Calculated properties

Within PBE+D3(BJ), Cu2InAlS4 in I-4 (+2% biaxial strain in the (001) plane) is found to have an energy relative to the unstrained cell of 3.352 meV/atom and a mean in-plane stress, positive in tension of 1.389 GPa.
Within GGA-PBE, trigonal ordered Ga0.5Al0.5N in P3m1 (uniaxial strain ε = -1.5% along [0001]) is found to have a lowest optical phonon at the zone centre (negative if imaginary) of 183.3 cm⁻¹.
Within optB88-vdW, monoclinic NbW3Se6Te2 in Pm (uniaxial strain ε = -1.6% along [010]) (remark: doubtful) is found to have a density of states within about 0.4 eV of the Fermi level of 0.284 states/eV per atom.
tetragonal MgSnO2 in P4mm was studied in LDA (remark: doubtful: it includes the strain energy of another functional's geometry), where its formation energy equals -2.01 eV/atom.
Within GGA-PBEsol, delta-TaN is found to have a mean Fermi velocity of 10.48 10⁵ m/s.
LiNiGa in P-62m was studied in PET-OMat-S (machine-learned potential) (remark: without LO-TO splitting), where its highest zone-center phonon frequency equals 411 cm-1.
Within GGA-PBEsol, FeNiSn2 in P6/mmm (at 12 GPa) is found to have a change in volume of -7.634 %.
Within GGA-PBEsol, monoclinic Ag3In4Sn in Pm (uniaxial strain ε = -1% along [001]) is found to have a lattice constant a of 5.449 Å, a lattice constant b of 4.543 Å, a lattice constant c of 7.166 Å, a density of 8.450 g/cm³, a mean distance to the nearest neighbour of 2.861 Å and a shortest distance from In to its first shell of neighbours of 2.783 Å.
Within GGA-PBE, tetragonal Nb6PtPd in P4/mmm is found to have a lattice constant a of 4.494 Å, a lattice constant c of 6.853 Å, a density of 10.31 g/cm³, a mean distance to the nearest neighbour of 2.825 Å, a shortest distance from Nb to its first shell of neighbours of 2.825 Å and a longest distance from Nb to its first shell of neighbours of 3.427 Å.
Within PBE+U, monoclinic AgMgHBr2 in P2/m (remark: doubtful) is found to have a hole mass (harmonic mean over directions) of 0.901 m_e.
In the lab, ZrN (Fm-3m) shows a shear modulus of 159 GPa (NaCl type), a C11 of 471 GPa (rock salt), a Poisson's ratio of 0.25 and a Debye temperature of 515 K (calorimetric, heat capacity). Within GGA-PBEsol, cubic ZrN (remark: doubtful) is found to have a shear modulus (Hill average) of 162.7 GPa, an elastic constant C11 of 597.8 GPa, a Poisson's ratio (Hill average) of 0.250, a longitudinal speed of sound in a polycrystal of 8.099 km/s, a transverse speed of sound in a polycrystal of 4.674 km/s and an elastic Debye temperature of 679.9 K.
Within AM05, monoclinic AgGaSSe in C2 (atomic ordering with C2 symmetry) is found to have a hole mass (harmonic mean over directions) of 0.219 m_e.